First-principles data

compound & space group & system & functional & remark & result & experiment \\
\hline
β-brass (CuZn) & Pm-3m & - & GGA-PBE & - & volume 13.1 Å³/atom & volume 12.77 Å³/atom (diffraction) \\
ordered Hf0.25Ti0.75O2 & Cm, #8 & (001) biaxial strain, ε_∥ = -2.25%, ε_⊥ = 0 & GFN1-xTB (tight binding) & - & energy relative to the unstrained cell 11.45 meV/atom; mean in-plane stress, positive in tension -7.711 GPa & - \\
AgAl & Pm, #6 & - & MS2 & - & computed band gap 0.00 eV & - \\
InAlO3 & P63/mmc, #194 & -0.75% (0001) biaxial strain & GGA-PBE & - & mean electron effective mass 0.28 m_e & - \\
Sb4SeTe5 & C2/m & - & LDA & - & volume 30.0 Å³/atom & - \\
TaCu & R-3m, #166 & +1.5% (0001) biaxial strain & ADP (force field) & doubtful: it relaxed to a cell whose proportions differ from the given one's by over 8% & energy relative to the unstrained cell 4.413 meV/atom; mean in-plane stress, positive in tension 2.903 GPa & - \\
Ag3NO4 & P-43n, #218 & - & MACE-MPA-0 (machine-learned potential) & - & formation energy -0.14 eV/atom & - \\
ordered Hf0.75Zr0.25O2 & P-4m2, #115 & - & GGA-PBE & - & volume 11.4 Å³/atom & - \\
SnGe3 & R3m & -1.5% uniaxial strain along [11-20], other dimensions held & r²SCAN & - & mean distance to the nearest neighbour 2.498 Å; shortest distance from Ge to its first shell of neighbours 2.449 Å; longest distance from Ge to its first shell of neighbours 2.646 Å & - \\
Bi3SbTe6 & R3m, #160 & (0001) biaxial strain, ε_∥ = -1.5%, ε_⊥ = 0 & rev-vdW-DF2 & - & energy relative to the unstrained cell 4.812 meV/atom; mean in-plane stress, positive in tension -1.405 GPa & - \\
Co2Pd & Immm & +3% biaxial strain in the (001) plane, other dimensions held & GGA-PBEsol & - & net magnetic moment 1.29 μB/atom & - \\
Sn2PtS6 & P-3m1, #164 & - & RPBE & - & mean electron effective mass 0.43 m_e & - \\
Li6In5Al & P3m1, #156 & - & SevenNet-0 (machine-learned potential) & - & formation energy -0.25 eV/atom & - \\
MoTe2 & - & sheet & r²SCAN & - & electron affinity 3.93 eV & - \\
ScAl3O6 & P-3m1 & -3% biaxial strain in the (0001) plane & GGA-PBEsol & - & lattice constant a 3.022 Å; lattice constant c 11.82 Å; density 3.939 g/cm³; mean distance to the nearest neighbour 1.876 Å; shortest distance from Al to its first shell of neighbours 1.745 Å; longest distance from Al to its first shell of neighbours 1.982 Å & - \\
LaLuO3 & P3m1, #156 & +1.6% uniaxial deformation along [0001], cell otherwise fixed & AM05 & - & energy relative to the unstrained cell 1.547 meV/atom; uniaxial stress, positive in tension 2.252 GPa & - \\